First-principles data

NaTlSe2 (space group I-42d); HSE06; calculated direct gap E_g^dir: 1.49 eV
Ba2CrF6 (space group P-1, #2); r²SCAN+U; average volume per atom: 15.4 Å^3/atom
Cs2ZrCl6 (space group Fm-3m); PBE; average volume per atom: 34.8 Å^3/atom [measured: volume 31.50 Å³/atom (diffraction)]
LiCaAg2P2 (space group P-3m1, #164); r2SCAN; modulus of rigidity (G): 24.9 GPa; Young modulus: 66.6 GPa